Compound	Space group	System	Theory	Theoretical smallest direct gap [eV]	lab value
orthorhombic tungsten molybdenum sulfide W3MoS8	Imm2	-	rev-vdW-DF2	1.514	Mo0.25W0.75S2 (alloy, P63/mmc): band gap = 2.27 eV (1 layer, 300 K, scanning tunnelling spectroscopy)
CsNaF2	R-3m	-	PBE+D3(BJ)	5.623	-
orthorhombic KO3Cl	Pnma	-	PBE0@PBE	8.148	KO3Cl (P21/m): band gap = 8.0 eV (reflection and photoemission yield spectra)
AlBN2	Pmma	-	HSE06@PBE	4.021	-
alpha-quartz GeO2	-	+2% biaxial strain in the (10-10) plane, other dimensions held	HSE06@PBE	5.034	unstrained GeO2 (hexagonal, quartz type, P3121): band gap = 6.6 eV
tetragonal silver lanthanum niobium oxide AgLaNb2O7	I-4m2	at 2.5 GPa	B3LYP	2.522	-
BaCaGa4O8	Imm2	+1% biaxial strain in the (001) plane	HSE06@PBE	4.903	-
TaSbO5	I4mm	-	HSE06@PBE	3.920	-